r²SCAN run on Li2PtP (#216) finished: net magnetization = 0.00 μB per atom
HSE06 run on KCu3S2 (#187) finished: calculated electronic band gap = 1.33 eV; vs expt.: KCu3S2 (C2/m): band gap 1.46 eV (powder, UV-vis absorption)
r²SCAN run on Na2(NO2)(NO3) (P1) finished: E_form = -0.93 eV/atom
r2SCAN, of the electrons alone, at long wavelengths run on LuZrO3Cl (#129) finished: n_max − n_min = 0.113, refractive index n = 2.100